PET-OMAD-S (machine-learned potential) gives MoReW6 (P2/m) (SL with (m, n) = (1, 1)) a ΔH_f of 0.02 eV atom⁻¹.
r²SCAN gives Mn2CoNiSi2 (P-6m2) (1 + 1 superlattice) an electronic density of states near the Fermi level (within about 0.4 eV) of 0.611 states/eV per atom, a spin polarization near the Fermi level of -21.16 % and a largest local magnetic moment (spin contribution) of 2.816 μ_B.
r²SCAN gives a nanosheet of SeTeZr (bilayer, 180° twist, Te above a hollow site) (remark: doubtful) an E_vac − E_CBM of 5.24 eV.
GGA-PBE predicts that ordered Ga0.5Al0.5P (P3m1) has an electron band mass of 0.29 m0.
PBE+D3(BJ) predicts that a nanosheet of BiSbSe2Te (bilayer, parallel stacking, Se over Te) has an a of 4.148 Å, a nearest-neighbor distance averaged over all atoms of 2.900 Å, a distance between the outermost atomic planes of 16.86 Å and an interlayer separation d (center to center) of 9.641 Å.
GGA-PBEsol gives CdSSeSn (R3m) (SL with (m, n) = (1, 1)) a ΔH_f of -0.46 eV atom⁻¹.
GW (G₀W₀@PBEsol) gives InGaN2 (P3m1) a calculated E_g of 1.01 eV. In the lab, In0.5Ga0.5N (alloy, wurtzite, P63mc) shows a band gap of 1.75 eV (film, 295 K, optical absorption).
HSE06 gives a nanosheet of BiSbSe3 (two monolayers stacked with a 180° twist, selenium above antimony) a calculated min. direct gap of 0.874 eV.
GGA-PBEsol predicts that AuCuPd (P2/c) (2 + 2 superlattice) has an electronic density of states near the Fermi level (within about 0.4 eV) of 0.415 states/eV per atom.
GGA-PBE predicts that ordered Sc0.5In0.5N (R-3m) has a V/N of 12.2 Å^3/atom.
GGA-PBEsol gives Al4AsBi2Sb (P-4m2) (SL with (m, n) = (2, 2)) a ΔH_f of -0.04 eV atom⁻¹.
r²SCAN gives In2AlBN4 (P3m1) (1 + 1 superlattice) a calculated E_g of 0.88 eV.